Simulation summary

Experiment gives SrS2 (C2/c) a band gap of 2.47 eV (nanostructure, diffuse reflectance).
Task: estimate the HSE06@PBE result for SrS$_2$ (space group No. 140).
Answer: theoretical largest energy gap near the Fermi level 2.369 eV and theoretical ε(lowest unoccupied) − ε(highest occupied) 2.369 eV

Task: estimate the PBE+D3 result for LiAsSe$_2$ (space group No. 12) (remark: doubtful: it includes the strain energy of another functional's geometry).
Answer: formation energy -0.6 eV/atom

Task: estimate the PBE result for a Hf$_2$MgO$_5$(001) slab (space group No. 63) (5.2 Å slab).
Answer: IP 5.5 eV

Task: estimate the LDA result for the point defect $\mathrm{v_{Mg}}^{0}$ (site 1 of 2) in HgCdMg$_2$Te$_4$ (space group No. 6) (32-atom supercell) (remark: doubtful).
Answer: net spin magnetic moment per cell 0.001 μB

Task: estimate the r2SCAN result for Al$_5$CuMo$_2$ (space group No. 123).
Answer: cell length a 3.756 angstrom and c 8.215 angstrom

Task: estimate the PBE0@PBE result for a 2D sheet of rhombohedral Bi$_2$Se$_3$ (space group No. 166) (3-layer).
Answer: IP 6.1 eV

Q: What does PBEsol give for VTi$_2$HfSi$_4$ (space group No. 47)?
A: The DOS within ~0.4 eV of E$_F$ is 0.610 states/eV per atom.

Q: What does PBEsol give for Zn$_7$MgO$_8$ (space group No. 38)?
A: The cell length a is 3.224 angstrom, the b lattice parameter is 12.87 angstrom and the c is 9.081 angstrom.